Simulation summary

AlTi3B in Pm-3m by PBEsol → volume 15.2 Å3/atom
zinc-blende AlAs in F-43m by PBE → volume 23.6 Å3/atom; vs lab value: volume 22.67 Å³/atom (diffraction)
LiMgAs in F-43m by PBEsol → volume 19.5 Å3/atom
AlBN2 in P3m1 by PBE → volume 8.3 Å3/atom
MgS2 in Pa-3 by LAK → volume 19.2 Å3/atom
WRuN in P4/nmm by r2SCAN → volume 11.5 Å3/atom
C15 yttrium dialuminide by r2SCAN → volume 20.2 Å3/atom
Sr3SnTe4 in Pm-3m by PBEsol → volume 35.1 Å3/atom
Pt5La in P6/mmm by LDA → volume 18.0 Å3/atom; vs lab value: volume 18.42 Å³/atom (diffraction)
In2PAs in R-3m by MACE-MPA-0 (machine-learned potential) → volume 22.2 Å3/atom
WZ indium(III) phosphide by LDA → volume 24.9 Å3/atom; vs lab value: InP (F-43m): volume 25.41 Å³/atom (diffraction)
CrB-type nickel monoboride by LDA → volume 7.7 Å3/atom; vs lab value: volume 8.02 Å³/atom (diffraction)